Computed values

| compound | space group | theory | result | measured |
|---|---|---|---|---|
| Ni (nickel) | - | WC | c12 183.3 GPa; c44 146.5 GPa; max. atomic spin moment ms 0.703 μ_B; Voigt-Reuss-Hill Poisson ratio ν_VRH 0.297; aggregate compressional wave velocity VP 6.306 km s⁻¹; polycrystalline shear wave velocity 3.389 km s⁻¹ | C12 = 150 GPa (10 MHz pulse-echo), C44 = 124 GPa (single crystal, resonant frequency in saturating field), ordered moment = 0.62 μB (for Ni, neutron scattering), Poisson's ratio = 0.31 (polycrystal, 295 K), longitudinal speed of sound = 5600 m/s (298 K), transverse speed of sound = 3078 m/s (293 K, unmagnetized, hard) |
| bcc iron | No. 229 | optB86b-vdW | c12 156.5 GPa; c44 113.7 GPa; max. atomic spin moment ms 2.102 μ_B | C12 = 136 GPa (single crystal, 300 K), C44 = 116 GPa (α (ferrite), single crystal), ordered moment = 2.2 μB (for Fe, polarized neutron diffraction) |
| beta-cobalt | - | GGA-PBE | c12 163.9 GPa; c44 138.9 GPa; max. atomic spin moment ms 1.683 μ_B; Voigt-Reuss-Hill Poisson ratio ν_VRH 0.291; aggregate compressional wave velocity VP 6.110 km s⁻¹; polycrystalline shear wave velocity 3.317 km s⁻¹ | C12 = 160 GPa (298 K), C44 = 92 GPa (298 K), Poisson's ratio = 0.337 (β (fcc), 298 K); Co (P63/mmc): longitudinal speed of sound = 5.732 km/s, transverse speed of sound = 3.04 km/s; Co (cubic close-packed (fcc), nanocrystalline, Fm-3m): ordered moment = 1.8 μB (film, 21.6 nm, for Co, 300 K, SQUID magnetometry) |